formula & symmetry & case & experiment & method & remark & result \\
\hline
Na2MnCl4 & Pbam, orthorhombic & uniaxial strain ε = -1.5% along [001] & - & GGA-PBE & - & net magnetic moment μ 0.71 μB per atom \\
BaSrFeBiO6 & F-43m, cubic & - & - & RPBE & not the ground state; doubtful & electronic density of states near the Fermi level (within about 0.2 eV) 0.129 states/eV per atom; spin polarization ratio near the Fermi energy -76.36 % \\
Y6ScInN8 & C2/m, monoclinic & (001) plane strained biaxially by +1% & - & GGA-PBEsol & - & lattice parameter a 22.28 Å; unit-cell parameter b 3.425 Å; unit-cell parameter c 5.851 Å; calculated density 6.017 g/cc; mean nearest-neighbour (NN) spacing 2.378 Å; shortest center-to-vertex distance in the Sc coordination polyhedron 2.325 Å \\
LaNdO3 & P3m1, trigonal & (0001) plane strained biaxially by +1.6% & - & LDA & - & average volume per atom 15.0 Å^3/atom \\
Li2Ga2Se3S & Cm, monoclinic & (001) plane strained biaxially by +2% & - & PET-MAD-S 1.6 (machine-learned potential) & - & strain energy 3.130 meV atom⁻¹; average in-plane stress (tensile positive) 1.068 GPa \\
Bi3Te2Se & P-3m1, trigonal & - & - & PBE+D3(BJ) & - & arithmetic mean of the Voigt and Reuss shear moduli 23.55 GPa; aggregate Young's modulus Y (VRH) 59.17 GPa; C11 78.99 GPa; C12 22.29 GPa; C13 29.23 GPa; C33 50.16 GPa \\
Sn2SbS2I3 & Cmcm, orthorhombic & +3% (010) biaxial strain, out-of-plane dimension fixed & - & rev-vdW-DF2 & - & strain energy 12.29 meV atom⁻¹; average in-plane stress (tensile positive) 2.050 GPa \\
Si5Ge3 & P-43m & -1.5% uniaxial strain along [110] & - & GFN1-xTB (tight binding) & - & average volume per atom 22.7 Å^3/atom \\
LaSi2TaO8 & I-4m2, tetragonal & - & - & r²SCAN & - & compression modulus 198 GPa \\
ScB2N3 & Fmm2, orthorhombic & fixed AlB2N3 cell & - & r²SCAN+rVV10 & - & mean nearest-neighbour (NN) spacing 1.490 Å; avg. NN distance at the Sc site (3 neighbors) 1.977 Å \\
rutile TiO2 & P4_2/mnm, tetragonal & uniaxial strain ε = -0.8% along [001] & unstrained TiO2 (P42/mnm): volume 10.38 Å³/atom (diffraction) & PBE+D3(BJ)-ATM & - & average volume per atom 10.5 Å^3/atom \\
SiO2 & P6222 & at 6 GPa & SiO2 (P42/mnm) at ambient pressure: optical gap 8.75 eV (single crystal, 290 K, optical absorption threshold) & r²SCAN+D3(BJ) & - & calculated direct gap Eg,dir 6.493 eV \\
CdHgZn3Te5 & Cm, monoclinic & Cm chemical order, 33% hetero-pairs & - & HSE06+D3(BJ) & - & calculated bandgap energy 1.50 eV \\
Pu2C3-type Lu2C3 & I-43d & - & - & r²SCAN & - & electronic density of states near the Fermi level (within about 0.4 eV) 0.294 states/eV per atom \\
NiPd3 & Pm-3m, cubic & - & - & GGA-PBEsol & doubtful & net magnetic moment μ 0.34 μB per atom \\
BaFCl & P4/nmm, tetragonal & - & volume 23.56 Å³/atom (diffraction) & CHGNet 0.3.0 (machine-learned potential) & - & average volume per atom 24.3 Å^3/atom \\